DFT results

## rhombohedral hafnium niobium carbide (HfNbC2) (R-3m), (11-20) slab, 8.0 Å thick layer
DFT-PBE results
specific surface energy: 3.25 J/m^2

## cubic Te3Se5 (Pm-3m)
DFT (r2SCAN) results
electronic density of states near the Fermi level (within about 0.4 eV): 0.539 states/eV per atom

## zinc-blende CdTe (F-43m)
DFT (LDA) results
mean atomic volume: 33.6 Å³/atom
lab value: volume = 34.01 Å³/atom (diffraction)

## Li3AgBe4P4 (I4mm), neutral Be-on-P antisite (site 3 of 3), 24-atom cell, from the pure elements
RPBE results
remark: doubtful: it includes the strain energy of another functional's geometry
formation energy: 2.55 eV

## monoclinic cadmium lead oxide (CdPbO2) (P2_1/m), (010) slab, 6.0 Å thick layer
DFT-PBEsol results
specific surface energy: 0.44 J/m^2

## TiSiC2 (P3m1), Ta substituting for Ti (site 3 of 4), 1 in 12
LAK results
remark: doubtful: the moment doesn't fit the electron count, so bands are partly filled on this k-mesh
total spin moment ms of the cell: 0.608 μB
maximum local spin moment: 0.086 μB

## marcasite FeTe2(001) surface, 7.7 Å thick layer
DFT (r2SCAN) results
remark: doubtful: so small a gap may close between the k-points
calculated bandgap: 0.05 eV
lab value: bulk FeTe2 (Pnnm): band gap = 0.92 eV (thermal gap)

## orthorhombic zirconium tungsten sulfide (ZrWS2) (Pmm2)
GFN1-xTB (tight binding) results
remark: doubtful: it relaxed to a cell whose proportions differ from the given one's by over 8%
electronic density of states near the Fermi level (within about 0.4 eV): 0.919 states/eV per atom

## trigonal Mo2S2SeTe (P3m1), neutral selenium vacancy defect (v_Se) (site 2 of 2), cell size N_atoms = 36
rVV10 results
remark: doubtful
total spin moment ms of the cell: 0.124 μB
maximum local spin moment: 0.035 μB

## IrAl3 (C2/m), (010) surface, 4.4 Å film
DFT-PBEsol results
average nearest-neighbor distance: 2.603 Å
height difference between the highest and lowest nuclei in the film: 3.030 Å
minimum nearest-neighbour distance: 2.566 Å

## Cu2Sb-type Fe2As(100) surface, 3.7 Å thick layer
PET-OMat-S (machine-learned potential) results
specific surface energy: 1.12 J/m^2

## ZnGeN2 (P21/c), (010) surface, 15.9 Å film
DFT-PBEsol results
VBM depth below vacuum: 5.87 eV

## HfZrO4 (Pc), (010) surface, 10.5 Å film
PBE0@PBE results
calculated minimum direct energy gap: 6.561 eV

## Zn4S3Se (Cm), (010) surface, 7.7 Å film
PBE0@PBE results
electron affinity χ: 2.80 eV

## rhombohedral nickel tin bromide (NiSnBr6) (R3), 2D sheet, number of layers: 2
rev-vdW-DF2 results
average nearest-neighbor distance: 2.555 Å
thickness between the outermost atoms: 9.173 Å
mean layer spacing: 6.185 Å

## monoclinic hafnium titanium oxide (HfTiO4) (C2/m)
DFT-PBEsol results
unit-cell edge length a: 10.78 Å
length of lattice vector b: 3.907 Å
c lattice constant: 7.688 Å
mass density: 6.364 g cm⁻³
average nearest-neighbor distance: 1.947 Å
interaxial angle β in the conventional cell: 110.6 degrees
lab value: HfTiO4 (Pbcn): density = 7.21 g/cm³